Calculated properties

TiMn2Fe5 (space group I4/mmm), +1.5% equibiaxial strain in (001)
functional: r²SCAN
remark: doubtful
N(E) within ~0.2 eV of EF: 0.817 states/eV per atom
spin polarisation of the electronic states near the Fermi level: -52.32 %
maximum local spin moment: 3.641 Bohr magnetons
strain energy per atom: 3.497 meV per atom
average in-plane stress (tensile positive): 2.142 GPa

Ti3HfMn4 (space group Fmmm)
functional: r²SCAN
remark: doubtful
spin polarisation of the electronic states near the Fermi level: -74.06 %
maximum local spin moment: 1.647 Bohr magnetons

NbW2 (space group Fd-3m)
functional: PBEsol
ν (Hill average): 0.363
longitudinal wave velocity of the polycrystalline aggregate: 4.955 km s⁻¹
vt (polycrystal): 2.300 km s⁻¹
Debye temperature from elastic constants: 299.2 K

Rh5RuAl6 (space group Cmmm)
functional: MS0
ΔHf: -1.21 eV atom⁻¹

FeRhAl2 (space group P4/mmm), at the lattice parameters of FeCoAl2
functional: HSE06
N(E) within ~0.2 eV of EF: 0.253 states/eV per atom
spin polarisation of the electronic states near the Fermi level: -28.05 %
maximum local spin moment: 0.232 Bohr magnetons

HfZrTi2C2N2 (space group C2/m)
functional: PBEsol
N(E) within ~0.4 eV of EF: 0.322 states/eV per atom

Y5ScNi2Zn4 (space group C2/m), +1% equibiaxial strain in (001)
functional: r²SCAN
a-axis lattice constant: 10.02 Å
lattice parameter b: 7.001 Å
unit-cell edge length c: 7.601 Å
ρ_calc: 5.728 g cm⁻³
mean distance to the closest neighbouring atom: 2.907 Å
shortest center-to-vertex distance in the Sc coordination polyhedron: 2.964 Å

Cd2HgSe3 (space group Imm2)
functional: MACE-MPA-0 (machine-learned potential)
ΔHf: -0.50 eV atom⁻¹

MgHg2Te3 (space group Cc)
functional: PBEsol
calculated band gap: 0.23 eV

Ir4Ni3Ga (space group I4/mmm)
functional: MACE-MPA-0 (machine-learned potential)
lowest zone-center optical phonon frequency (negative if imaginary): 77.00 cm-1

C8H16N2O8S2 (space group P-1), -1.5% strain applied along the [001] axis
functional: HSE06+D3
longest S–X distance (X = first-shell neighbor): 1.338 Å

nickel molybdate (space group Cmcm), two-up, two-down spin sequence
functional: rVV10+U
net magnetic moment μ: 0.00 μ_B/atom

CsMnF6 (space group R-3m)
functional: PBEsol
remark: doubtful: the average over energy may be far from the value at the Fermi level itself, and can even change the other way
N(E) within ~0.2 eV of EF: 0.943 states/eV per atom

TiMo3 (space group Fm-3m)
functional: PBEsol
cell volume per atom: 15.2 A^3/atom

TaAl6 (space group C2/m)
functional: HSE06
bulk modulus B: 102 GPa

Heusler Co2MnGa (space group Fm-3m)
functional: SCAN
net magnetic moment μ: 1.07 μ_B/atom
measured: saturation moment per atom = 1.01 μB (L21, spontaneous magnetisation at 4.2 or 5 K)

Ti3AuIn2 (space group P4/mmm), -3% equibiaxial strain in (001)
functional: PBEsol
N(E) within ~0.2 eV of EF: 0.987 states/eV per atom
average in-plane stress (tensile positive): -4.636 GPa

Na5H4F (space group R-3m)
functional: PBEsol
harmonic average of the effective mass of holes over crystal directions: 2.103 mₑ

Nb3MoN3 (space group Immm)
functional: PBEsol
N(E) within ~0.2 eV of EF: 0.329 states/eV per atom

ordered Cd0.25Zn0.75O (space group R-3m), +2% equibiaxial strain in (0001)
functional: PBEsol
optical transition energy (median): 6.151 eV
strain energy per atom: 6.740 meV per atom
average in-plane stress (tensile positive): 5.217 GPa

β-tin monoselenide (space group Cmcm), +2% strain applied along the [001] axis
functional: rev-vdW-DF2
remark: doubtful: the gap is so narrow that the bands may be inverted
harmonic average of the effective mass of holes over crystal directions: 0.080 mₑ
measured: unstrained SnSe (orthorhombic, Pnma): hole mass = 0.15 m_e (density-of-states)

alpha-boron trioxide (space group P3121), P31 starting geometry
functional: SCAN
cell volume per atom: 9.0 A^3/atom
measured: volume = 9.05 Å³/atom (diffraction)

Mg6Pt8ZnCd (space group Cmmm)
functional: r²SCAN
N(E) within ~0.4 eV of EF: 0.215 states/eV per atom

MgHgZn4Te6 (space group P3m1)
functional: GLLB-SC
electron effective mass: 0.09 mₑ